Computed values

HfSiO$_{4}$ (P6$_{3}$mc) was studied in DD-RSH-CAM, where its theoretical minimum direct band gap equals 9.441 eV.

Within PET-OMAD-S (machine-learned potential), YNbN$_{2}$ (R$\bar{3}$m) is found to have a V/N of 12 Å3/atom.

Within LDA, Zr$_{2}$TiVAs$_{2}$ (Immm) is found to have a density of states N(E) averaged over approximately E$_{F}$ ± 0.4 eV of 0.567 states/eV per atom.

Within HSE06, Sr$_{2}$AgAuO$_{4}$ (C2/m) ((100) plane strained biaxially by +0.5%) is found to have a V/N of 16 Å3/atom.

Within HISS, Fe$_{2}$PtPd (P4/mmm) ((001) plane strained biaxially by +0.8%) (remark: doubtful: it relaxed to a cell whose proportions differ from the given one's by over 8%) is found to have a density of states N(E) averaged over approximately E$_{F}$ ± 0.2 eV of 0.270 states/eV per atom, an electron spin polarization in an energy window around E$_{F}$ of -43.70 %, a maximum spin magnetic moment on a single atom of 3.594 Bohr magnetons, a strain energy of 0.786 meV/atom and a ⟨σ$_{∥}$⟩ (tension positive) of 1.336 GPa.

ScPtSn (F-43m) was studied in mBEEF, where its enthalpy of formation equals -1.2 eV atom⁻¹.

Within DSH, RbAgSnCl6 (P312) (on the lattice of CsAgSnCl6) is found to have a theoretical band gap E$_{g}$ of 6.0 eV.

Within PBEsol, MgPb$_{2}$SnSe$_{2}$S$_{2}$ (P2/m) (remark: doubtful: the cell and its end members may not have kept one structure) is found to have an E$_{mix}$ (ref. MgPb$_{2}$SnS$_{4}$ and MgPb$_{2}$SnSe$_{4}$, both P2/m) of 18.02 meV/atom.

trigonal LiNbO$_{3}$ was studied in r²SCAN (remark: without LO-TO splitting), where its maximum zone-center phonon frequency (no LO-TO splitting) equals 889 cm-1. As measured, LiNbO3 (R-3) has a highest zone-centre phonon of 738 cm⁻¹ (powder, Raman scattering).

Within r²SCAN, NaLiTeO$_{4}$ (I$\bar{4}$) (uniaxially strained by +2.4% along [110], zero transverse strain) is found to have a frequency of the lowest Γ-point optical mode (negative values denote imaginary frequencies) of 140.6 cm-1.

Within HSE06+BSE, zircon LuVO$_{4}$ ((001) plane strained biaxially by +1.6%) (remark: doubtful) is found to have an exciton binding energy (lowest direct state) of 1.146 eV, a lowest bright exciton energy of 4.112 eV and a n(589 nm) with excitonic effects of 2.156.

FeC$_{2}$ (Pmmn) was studied in PBEsol, where its ρ$_{calc}$ equals 6.043 g/cc, its mean nearest-neighbor separation equals 1.637 Å, its lattice parameter a equals 2.503 Å, its lattice constant b equals 4.377 Å, its lattice parameter c equals 4.006 Å and its average nearest-neighbor distance at the 3-coordinate C site equals 1.468 Å.

Within r²SCAN, Sr$_{2}$MgAu (R3m) is found to have an enthalpy of formation of -0.4 eV atom⁻¹.

Within r²SCAN0, Ag2LiInBr2Cl4 (P1) (on the lattice of Na2LiInBr2Cl4) is found to have a theoretical minimum direct band gap of 4.119 eV.

LiRhS$_{2}$ (P$\bar{3}$m1) was studied in r²SCAN (remark: doubtful: two programs disagree under PBEsol), where its κ$_{l}$,avg (300 K) equals 11.07 W/(m K), its lattice contribution to the thermal conductivity normal to the c axis at 300 K equals 15.62 W/(m K), its c-axis lattice thermal conductivity at 300 K equals 1.963 W/(m K) and its orientation-averaged phonon thermal conductivity at 300 K for isotopically pure material equals 11.21 W/(m K).

Within HSE06, CaBi$_{2}$O$_{4}$ (C2/m) is found to have a theoretical band gap E$_{g}$ of 2.9 eV.

Within PET-OMAD-S (machine-learned potential), Ca2GeSe3 (P-3m1) is found to have a bulk modulus K of 52 GPa.

SrP3 (C2/m) was studied in r²SCAN, where its theoretical minimum direct band gap equals 1.142 eV.

Na2PbI4 (Cmmm) (+2.4% biaxial strain in the (001) plane) was studied in LDA, where its strain energy equals 3.425 meV/atom and its ⟨σ$_{∥}$⟩ (tension positive) equals 0.629 GPa.

Within OFR2, ordered TiAgIn$_{0.5}$Ga$_{0.5}$ (P$\bar{6}$m2) is found to have a density of states N(E) averaged over approximately E$_{F}$ ± 0.2 eV of 0.924 states/eV per atom.

AuCrO$_{2}$ (R$\bar{3}$m) (in the unit cell of AuNiO$_{2}$) was studied in HSE06, where its magnetic moment per atom equals 0.8 Bohr magnetons per atom.

LaInTe$_{2}$ (R3m) (uniaxially strained by +2% along [11$\bar{2}$0]) was studied in SCAN0, where its theoretical band gap E$_{g}$ equals 1.8 eV.

w-BN (sheared by +2.25% between the [1$\bar{1}$00] and [11$\bar{2}$0] axes) was studied in MACE-MPA-0+D3(BJ) (machine-learned potential), where its frequency of the lowest Γ-point optical mode (negative values denote imaginary frequencies) equals 484.1 cm-1.

B$_{6}$As$_{3}$PSb$_{2}$ (P1) was studied in r²SCAN+D3(BJ)-ATM (remark: doubtful: it includes the strain energy of another functional's geometry), where its enthalpy of formation equals 0.0 eV atom⁻¹.